DFT results

formula	symmetry	system	functional	remark	result	measured
Ti₆Nb₂MoNi₃	Cmmm	-	HSE06 hybrid DFT	-	density of states within about 0.4 eV of the Fermi energy 0.745 states/eV per atom; energy of mixing ΔE_mix (reference states: Ti₂NbNi and Ti₂MoNi, both in space group P4/mmm) 13.30 meV per atom	-
CaLi₄P₂	R-3m	-	HSE06 hybrid DFT	-	computed Eg 1.7 eV	-
HgZnSTe	I2₁2₁2₁	+1.5% [001] uniaxial strain, lateral dimensions fixed	vdW-DF3-opt2	-	E_strained − E_unstrained 0.926 meV per atom; σ (uniaxial, tension positive) 0.979 GPa	-
iron pyrite (FeS₂)	-	under 5 GPa	r2SCAN meta-GGA	without LO-TO splitting	highest phonon wavenumber at q = 0 (without LO–TO splitting) 465 cm^-1	FeS2 (pyrite, cubic, Pa-3) at ambient pressure: highest zone-centre phonon = 430 cm⁻¹ (single crystal, 300 K, micro-Raman)
Al₅As₄Sb	I-4m2	-	DFT (PBEsol)	-	CBM effective mass 0.34 mₑ	-
Rb₂SeBr₄	I4/mmm	-	r2SCAN meta-GGA	-	CBM effective mass 0.70 mₑ	-
HfVZn	P4/nmm	-	PET-OMat-S (machine-learned potential)	-	volume per atom 17 A^3/atom	-
K2Ag2ZrSe4	C2/m	-	DFT (PBEsol)	-	volume per atom 25 A^3/atom	-
Mg₄SnZnO₆	P-3m1	-	DFT-LDA	-	computed Eg 0.6 eV	-
InHOSe	P2₁/m	-	DFT (PBEsol)	doubtful	average ε∞ 5.865; static refractive index n(0) averaged over directions 2.422	-
Cd₅S₃Te₂	Imm2	-	HSEsol	-	computed Eg 1.0 eV	CdS0.6Te0.4 (alloy): optical gap = 1.54 eV (film, direct allowed transition, Tauc plot)
NaLi₃Be₂Te₃S	Cm	-	DFT (PBEsol)	doubtful	CBM effective mass 0.81 mₑ	-
AsTaO₄	Cmc2₁	-	SevenNet-0+D3(BJ) (machine-learned potential)	-	formation energy per atom -2.1 eV atom⁻¹	-
AgCuCdSiSe₄	I-4	-	SCAN0	-	volume per atom 24 A^3/atom	-
Ti₅Ru₄Al	P4/mmm	-	HSE06 hybrid DFT	-	formation energy per atom -0.9 eV atom⁻¹	-
Ag₂ZnSnS₃Se	Cm	-	PET-OMAD-S+D3(BJ) (machine-learned potential)	-	G_Hill 15.57 GPa; aggregate Young's modulus Y (VRH) 43.26 GPa; Hill-averaged Poisson ratio 0.390; polycrystalline longitudinal sound velocity 4.005 km s⁻¹; vt (polycrystal) 1.703 km s⁻¹; elastic-constant Debye temperature TD 203.8 K	-
Sr₃AsClBr₂	P4/mmm	-	DFT-LDA	-	hole conductivity effective mass (directional harmonic mean) 0.314 mₑ; G_Hill 22.70 GPa; aggregate Young's modulus Y (VRH) 56.75 GPa; elastic tensor component C11 96.03 GPa; elastic tensor component C12 10.08 GPa	-
Zr₂MoAu	Fm-3m	+3% isotropic strain within the (001) plane	HISS	-	density of states within about 0.2 eV of the Fermi energy 0.748 states/eV per atom; mean Fermi speed 4.021 10⁵ m/s; E_strained − E_unstrained 25.88 meV per atom; mean in-plane stress σ∥ (positive = tensile) 7.182 GPa	-
GaBNP	P3m1	at 4 GPa	MN12-SX	-	computed minimum vertical band gap 1.349 eV	-
AlCl₃	R-3	-	DFT-LDA	without LO-TO splitting	highest phonon wavenumber at q = 0 (without LO–TO splitting) 458 cm^-1	-
Hf₂VW	Fm-3m	-	r2SCAN meta-GGA	doubtful	density of states within about 0.2 eV of the Fermi energy 1.101 states/eV per atom; largest on-site spin moment 2.441 μ_B	-
ZrTa3C4	Pm-3m	-	DFT (PBEsol)	-	computed Eg 0.0 eV	-
CaAl₂As₂	R-3m	-	PET-OMAD-S (machine-learned potential)	-	elastic tensor component C44 37.03 GPa; Hill-averaged Poisson ratio 0.226; polycrystalline longitudinal sound velocity 5.625 km s⁻¹; vt (polycrystal) 3.347 km s⁻¹; elastic-constant Debye temperature TD 388.5 K	-
InGaZnO₄	R3m	uniaxial [0001] strain of -2%	r2SCAN meta-GGA	-	lowest zone-centre optic mode frequency (negative when imaginary) 90.99 cm^-1; lattice thermal conductivity at room temperature, averaged over x, y and z 21.23 W/(m K); in-plane (⊥ c) lattice thermal conductivity at room temperature 23.25 W/(m K); average lattice thermal conductivity of the isotopically pure crystal at room temperature 21.66 W/(m K)	-